Compound & Symmetry & System & Theory & Result & measured \\
\hline
strontium cobalt tungstate & No. 225 & - & DFT (r2SCAN) & cell volume per atom 12.4 Å^3/atom & Sr2CoWO6 (P21/c): volume 12.39 Å³/atom (diffraction) \\
yttrium scandium thallium telluride (YScTl$_{2}$Te$_{4}$) & P2/m & - & PET-OMAD-S (machine-learned potential) & ΔH$_{f}$ -0.97 eV per atom & - \\
LiSr2CuO4 & P4/mmm & - & vdW-DF2 & Voigt–Reuss–Hill shear modulus 44.24 GPa; Young's modulus (Voigt–Reuss–Hill average) 113.7 GPa; elastic stiffness constant C$_{11}$ 212.3 GPa; elastic stiffness constant C$_{12}$ 35.96 GPa; elastic stiffness constant C$_{13}$ 33.57 GPa; elastic stiffness constant C$_{33}$ 168.6 GPa & - \\
intermetallic LaY$_{4}$ & I4/m & - & hybrid DFT (HSE06) & transverse sound velocity v$_{t}$ of the polycrystalline aggregate 1.912 km s⁻¹; Debye temperature (elastic) 194.9 K & - \\
hafnium zirconium platinum antimonide (Hf$_{3}$Zr$_{3}$PtSb$_{2}$) & P-62m & -0.5% (11-20) biaxial strain & DFT-PBEsol & cell volume per atom 20.9 Å^3/atom & - \\
intermetallic Co$_{2}$Al$_{3}$ & P-3m1 & - & DFT (r2SCAN) & unit-cell parameter a 3.988 angstrom; length of lattice vector c 4.834 angstrom; crystallographic density D$_{x}$ 4.959 g/cm³; mean NN distance 2.402 angstrom; minimum first-shell distance around Co 2.401 angstrom; d$_{max}$ from Co to its first coordination shell 2.682 angstrom & - \\
ZrSnSSe$_{3}$ & Cm & +0.8% (100) biaxial strain & r²SCAN+D3(BJ)-ATM & calculated energy gap 0.00 eV & - \\
yttrium manganese zirconium sulfide (Y$_{2}$MnZrS$_{6}$) & R3 & two-up, one-down spin sequence & GAM & largest single-site spin moment (m$_{max}$) 4.466 μB; ΔE vs. the calculation with initially parallel spins -0.593 meV per Mn atom & - \\
Pt7In & Fm-3m & - & DFT-PBEsol & wavenumber of the lowest-lying optical phonon at the Brillouin zone centre (negative if imaginary) 80.36 cm⁻¹ & - \\
barium palladium antimonide (BaPd$_{2}$Sb$_{2}$) & I4/mmm & uniaxially strained by +3.6% along [100] & hybrid DFT (HSE06) & calculated energy gap 0.00 eV & - \\
tin telluride (Sn$_{3}$Te$_{4}$) & C2/m & P = 4.5 GPa & DFT-PBEsol & cell volume per atom 28.9 Å^3/atom & - \\
LaLu5Ru4Ni2 & I4/mmm & - & r²SCAN+rVV10 & cell volume per atom 18.3 Å^3/atom & - \\